Task: estimate the HSE06@PBE result for a sheet of Ge2SSe (Pmc21) (3 layers).
Answer: theoretical smallest direct gap 1.650 eV
When bulk Ge2SSe (alloy, Pnma) is measured, the smallest direct gap is 1.38 eV (polarised absorption and photoreflectance).

Q: What does PBEsol give for the (10-10) facet of hcp Sr (#194) (10.8 Å slab)?
A: The work function Φ is 2.57 eV.
In the lab, Sr (phase not stated) shows a work function of 2.59 eV (polycrystal, not well substantiated, thermionic).

Q: What does PBE give for the (11-20) facet of Hf4 N3 (#160) (6.4 Å slab)?
A: The D(E) averaged from about 0.2 eV below to about 0.2 eV above EF is 0.611 states/eV per atom.

Q: What does LAK give for a sheet of GeSb2Se2Te2 (R3m) (2 layers) (remark: doubtful)?
A: The electron affinity is 5.48 eV.

Task: estimate the PBE result for a neutral Mg antisite on the Cd site (Mg_Cd) in Cd1 Mg1 S2 (#166) (28-atom supercell, elemental reference states).
Answer: defect formation energy -1.85 eV

Q: What does PBEsol give for a neutral vacancy on the Ge sublattice (V_Ge) (site 2 of 3) in C1 Ge1 Si2 (#8) (periodic cell with 36 atoms)?
A: The mean radial displacement of the defect's first coordination shell (positive outward) is -0.374 Å and the largest atomic shift in the host crystal is 0.559 Å.

Q: What does PBE give for a neutral vacancy on the Ga sublattice (V_Ga) in Al1 Cu2 Ga1 O4 (#164) (32-atom supercell, elemental reference states)?
A: The defect formation energy is 6.32 eV.

Task: estimate the PBEsol result for the (010) facet of Si1 Ti1 (#65) (10.3 Å slab).
Answer: D(E) averaged from about 0.2 eV below to about 0.2 eV above EF 0.718 states/eV per atom

Q: What does PET-MAD-S 1.6 (machine-learned potential) give for the (11-20) surface of GaAlP2 (P3m1) (9.7 Å film)?
A: The surface energy per unit area is 0.87 J/m^2.

Q: What does MACE-MPA-0 (machine-learned potential) give for Al substituting for Pb in A15 Nb3Pb (Pm-3n) (1 in 8)?
A: The substitutional energy is -1.34 eV.

Q: What does r2SCAN give for a neutral Al antisite on the As site (Al_As) (site 1 of 6) in Al1 As6 In5 (#1) (periodic cell with 24 atoms)?
A: The mean radial displacement of the defect's first coordination shell (positive outward) is 0.028 Å and the largest atomic shift in the host crystal is 0.077 Å.

Task: estimate the PBE result for Cu incorporated on the Co sublattice (Cu_Co) in Co1 Ni1 Pt1 Ru1 (#99) (12.5% Cu doping).
Answer: D(E) averaged from about 0.4 eV below to about 0.4 eV above EF 1.301 states/eV per atom, spin polarization near the Fermi level -10.68 %, total magnetization of the cell 6.809 Bohr magnetons and maximum spin magnetic moment on a single atom 1.151 Bohr magnetons

Task: estimate the PBEsol result for the (100) surface of WTa (Cmmm) (12.8 Å film).
Answer: D(E) averaged from about 0.2 eV below to about 0.2 eV above EF 0.985 states/eV per atom

Q: What does rev-vdW-DF2 give for a neutral Ge antisite on the Sb site (Ge_Sb) in Ga1 Ge2 Sb1 Te5 (#156) (periodic cell with 36 atoms)?
A: The D(E) averaged from about 0.4 eV below to about 0.4 eV above EF is 0.361 states/eV per atom.

Q: What does PBEsol give for a sheet of WTe2 (under +2% of biaxial strain in its plane)?
A: The a is 3.565 Å and the z_max − z_min of the atomic positions is 3.560 Å.

Task: estimate the HSE06 result for the (11-20) surface of CdHgSSe (R3m) (8.6 Å film).
Answer: theoretical energy gap 1.82 eV

Task: estimate the MACE-MPA-0 (machine-learned potential) result for Bi1 O4 Sc3 Se2 (#38).
Answer: cell volume per atom 16.1 A^3/atom

Q: What does PBEsol give for the (11-20) facet of Pt1 Ru1 (#187) (9.6 Å slab)?
A: The work function Φ is 4.97 eV.

Task: estimate the PBEsol result for a neutral S antisite on the Te site (S_Te) (site 1 of 3) in a sheet of Bi1 S3 Sb3 Te3 (periodic cell with 20 atoms) (remark: doubtful).
Answer: ionization potential 5.60 eV

Q: What does vdW-DF-cx give for the (010) facet of Pd1 Pt1 Si2 (#26) (6.1 Å slab) (remark: doubtful: it includes the strain energy of another functional's geometry)?
A: The surface energy per unit area is 2.35 J/m^2.

Task: estimate the r2SCAN result for Ga1 N3 Sc2 (#139).
Answer: theoretical energy gap 0.81 eV

Task: estimate the LDA result for the (110) surface of Li2AgGe (Fm-3m) (8.7 Å film) (remark: doubtful: it includes the strain energy of another functional's geometry).
Answer: surface energy per unit area 0.91 J/m^2

Q: What does HSE06+D3(BJ) give for the (11-20) facet of 9R-ZnS (#160) (5.6 Å slab)?
A: The electron affinity is 2.93 eV.
When ZnS (cubic, F-43m) is measured, the electron affinity is 3.9 eV (298 K).

Task: estimate the LDA result for the (100) facet of Ni2 S2 Tl1 (#139) (7.4 Å slab).
Answer: surface energy per unit area 0.69 J/m^2

Task: estimate the HSE06@PBE result for the (11-20) facet of greenockite (CdS) (8.3 Å slab).
Answer: theoretical energy gap 2.80 eV
When bulk CdS (P63mc) is measured, the band gap is 2.42 eV.

Task: estimate the PBEsol result for a neutral P antisite on the W site (P_W) in P1 W1 (#187) (periodic cell with 36 atoms).
Answer: mean radial displacement of the defect's first coordination shell (positive outward) -0.034 Å and largest atomic shift in the host crystal 0.115 Å

Task: estimate the r2SCAN result for O3 Sc2 (#60).
Answer: cell volume per atom 11.4 A^3/atom
In the lab, O3 Sc2 (Ia-3) shows a volume of 11.89 Å³/atom (296 K, diffraction).

Task: estimate the PBE+D3(BJ) result for O1-CoO2 (P-3m1) (remark: doubtful: the pseudopotential, basis or grid may have caused an error).
Answer: cell volume per atom 9.9 A^3/atom
In experiments on CoO2 (Cm), the volume is 10.12 Å³/atom (diffraction).

Task: estimate the PBE result for Hf incorporated on the Y sublattice (Hf_Y) in Au1 Cu4 Y1 (#216) (1 out of 4).
Answer: a 7.101 Å, average bond length at the dopant site (16 nearest neighbors) 2.929 Å and ΔV_atom/V_atom -1.893 %

Q: What does PET-OMat-S (machine-learned potential) give for the (11-20) facet of CuPt-ordered InGaAs2 (8.3 Å slab)?
A: The surface energy per unit area is 0.44 J/m^2.

Task: estimate the LDA result for the (110) facet of α-MoSi2 (11.3 Å slab).
Answer: density of states at the Fermi level 0.354 states/eV per atom

Task: estimate the MACE-MPA-0 (machine-learned potential) result for Cl2 I1 Tl3 (#187).
Answer: Voigt–Reuss–Hill shear modulus 4.30 GPa, Hill-averaged Young's modulus 11.96 GPa, C11 21.01 GPa, C12 16.79 GPa, C13 13.96 GPa and C33 32.80 GPa